With hybrid DFT (HSE06), we obtain for Zr2TaN3 (zirconium tantalum nitride) [Immm] a formation energy of -1.54 eV atom⁻¹.
Calculations on AgGaGeS4 [I-4] with DFT (PBEsol) yield a lowest zone-center optical phonon frequency (negative if imaginary) of 61.10 cm^-1, an average high-frequency dielectric constant of 6.811 and a directionally averaged long-wavelength refractive index of 2.610.
Calculations on LaTiNi2 intermetallic [Amm2] with hybrid DFT (HSE06) yield a ⟨v_F⟩ of 3.526 10⁵ m/s.
Experiment gives SmIr2Si2 (I4/mmm) a = 4.067, c = 10.018 Å (low-temperature phase, ThCr2Si2 type, 300 K, powder XRD). Calculations on ThCr2Si2-type SmIr2Si2 with DFT (PBEsol) yield a unit cell dimension a of 4.061 Å, a length of lattice vector c of 10.09 Å, a theoretical density of 11.80 g cm⁻³ and an average distance from each atom to its closest neighbor of 2.541 Å.
Calculations on TaTi3Si4 (tantalum titanium silicide) [Pm] with WC yield a density of states within about 0.2 eV of the Fermi energy of 0.496 states/eV per atom.
With MACE-MPA-0 (machine-learned potential), we obtain for NbGa intermetallic [Cmcm] (remark: without LO-TO splitting) a top zone-centre optical mode of 244 cm^-1.
Calculations on ordered Ga0.875Al0.125Sb [R3m] with r2SCANh yield a computed energy gap of 0.88 eV.
Calculations on ZrTaSe2Te2 [P3m1] with hybrid DFT (HSE06) yield a computed energy gap of 0.00 eV.
Calculations on PtCuAl2 intermetallic [I-4m2] with DFT (r2SCAN) yield a bulk resistivity × MFP, basal plane of 12.42 10⁻¹⁶ Ω m² and a bulk resistivity × MFP, c direction of 21.32 10⁻¹⁶ Ω m².
With DFT (r2SCAN), we obtain for W2MoGeC4 [P3m1] (under biaxial strain of -1% in the (11-20) plane) a mean atomic volume of 12.5 A^3/atom.
With DFT (PBEsol), we obtain for Y3Ag4InTe8 [C2/m] (remark: without LO-TO splitting) a top zone-centre optical mode of 224 cm^-1.
In experiments on Cu3N (Pm-3m), the volume is 13.87 Å³/atom (diffraction). Calculations on cubic Cu3N with DFT (r2SCAN) yield a mean atomic volume of 13.6 A^3/atom.
Calculations on TiW2 intermetallic [P-3m1] with MACE-MPA-0 (machine-learned potential) yield a mean atomic volume of 16.1 A^3/atom.
Calculations on Mg2GeSiN4 [I-4] with r2SCAN+D3(BJ)-ATM yield a lowest zone-center optical phonon frequency (negative if imaginary) of 276.9 cm^-1, an average high-frequency dielectric constant of 4.410, a directionally averaged long-wavelength refractive index of 2.100 and a Δn (n_e − n_o) of 0.073.
Calculations on MgHg4STe4 [I-4m2] (at p = 6 GPa) with HISS+SOC yield a computed energy gap of 0.87 eV.
With v2-sregTM, we obtain for TaTi2Mo5 intermetallic [I4/mmm] a density of states within about 0.2 eV of the Fermi energy of 1.103 states/eV per atom.